Ba2RuTlO6 (Fm-3m) / WC (remark: not the ground state) / calculated band gap: 0.00 eV
Pt₅Se₆Te₄ (#156), external pressure of 0.5 GPa / rVV10 / calculated band gap: 0.00 eV
HfInPd₂ (#123), at the lattice parameters of Pd₂InAl / HISS / calculated band gap: 0.00 eV [measured: unstrained HfInPd2 (Heusler, Fm-3m): band gap 0 eV (a metal, no gap)]
HfZrMo2Ge2 (I4mm) / HSE06 / calculated band gap: 0.00 eV
BIn₂NP₂ (#8), -1.5% uniaxial strain parallel to [001] / HSE06 / calculated band gap: 0.54 eV
zinc-blende mercuric selenide, biaxial ε_∥ = -1%, (111) plane / r2SCAN / calculated band gap: 0.00 eV [measured: unstrained HgSe (F-43m): band gap 0.0 eV (zero-gap material)]
CdIn2SiO6 (R-3) / B1WC / calculated band gap: 2.53 eV
Al₂AsIn₂P₃ (#115) / HSE06 / calculated band gap: 1.97 eV
Mg6SnO8 (Fm-3m) / DD-RSH-CAM / calculated band gap: 7.55 eV
Na2YBiTe4 (P2/m), +2% biaxial strain in the (100) plane / WC / calculated band gap: 1.24 eV
Au₄KNb₂S₈Tl (#6) / LDA+U / calculated band gap: 1.18 eV
NaPPtS₄ (#140) / MS-B86bl / calculated band gap: 1.74 eV
AsFO (#2), external pressure of 2 GPa / DD-RSH-CAM / calculated band gap: 6.21 eV
CsLuO₂ (#194) / B3LYP / calculated band gap: 4.44 eV
CaLi₂P₂Sr (#164) / HSE06 / calculated band gap: 1.89 eV
Ga₂Se₆Zn₃ (#146), -1% uniaxial strain parallel to [0001] / DD-r2SCANH / calculated band gap: 2.62 eV
Ga₅NP₄ (#82) / MGGAC / calculated band gap: 2.32 eV
Ni₄PtZr (#216) / HSE03 / calculated band gap: 0.00 eV
germanium monoselenide (#156) / r2SCANh / calculated band gap: 0.67 eV [measured: GeSe (Pnma): band gap 1.0 eV (single crystal, optical absorption)]
MgSe₃Zn₂ (#157), at the lattice parameters of MgZn₂S₃ / HSE06 / calculated band gap: 3.36 eV
AgCaSe₄SrY (#10) / AM05 / calculated band gap: 0.90 eV
zinc hexafluorozirconate (#148) / HISS / calculated band gap: 9.89 eV
CdCsF₆Li (#149) / HSE06 / calculated band gap: 0.00 eV
AuLa₂LiO₂Te₂ (#115) / HSE06 / calculated band gap: 2.03 eV
AlMnMo (#107) / WC / calculated band gap: 0.00 eV
AlB₂GaN₄ (#38), biaxial ε_∥ = -1.6%, (001) plane / HSE06 / calculated band gap: 4.25 eV
AgCsF₄Rb₂ (#44) / PBE0 / calculated band gap: 4.76 eV
tin(II) telluride (#186) / HISS / calculated band gap: 0.00 eV [measured: SnTe (rock salt, Fm-3m): band gap 0.18 eV]
calcium pyroantimonate (#2) / PBEsol+U / calculated band gap: 2.21 eV [measured: Ca2Sb2O7 (Imma): optical gap 4.5 eV (from a Tauc plot, at an unstated temperature, by diffuse reflectance, on a powder)]
LuZr₃ (#123) / PBEsol / calculated band gap: 0.00 eV
Ge₃PtSr (#42) / r2SCAN+SOC / calculated band gap: 0.00 eV [measured: Ge3PtSr (BaNiSn3 type, I4mm): band gap 0 eV (a metal, no gap)]
Ca₂ClI₅In₂ (#38) / HSE06 / calculated band gap: 3.62 eV